formula, space group, system, functional, remark, result, observed
tetragonal tantalum arsenide, I41md, -, DFT (PBEsol), -, volume 17.1 Å³/atom, -
orthorhombic PdFePtNi, Pmmm, -, DFT (PBE), doubtful, average vF 2.924 10⁵ m/s, -
trigonal CdHgTe2, P3m1, P = 1 GPa, DFT (PBE), without LO-TO splitting, highest phonon wavenumber at q = 0 (without LO–TO splitting) 148 cm^-1, -
rhombohedral MgZnO2, R-3m, +1.6% (0001) biaxial strain, DFT (PBEsol), -, calculated Eg (direct) 2.771 eV, "MgZnO2 (alloy, P63mc): band gap 4.5 eV (film)"
Ba2Fe4S3Se3, Amm2, -, WC, doubtful, formation energy -0.95 eV/atom, -
aluminum antimonide, -, sheet, DFT (PBEsol), -, density of states N(E) averaged over approximately EF ± 0.2 eV 0.475 states/eV per atom, -
rhombohedral BiSb7Te12, R3m, -1% (0001) biaxial strain, PET-OMAD-S+D3(BJ) (machine-learned potential), -, volume 29.6 Å³/atom, -
CsKGe2Br6, Pm, -3% uniaxial strain along [100], DFT (PBEsol), -, energy relative to the unstrained structure 1.312 meV/atom; uniaxial tensile stress (negative in compression) -0.395 GPa, -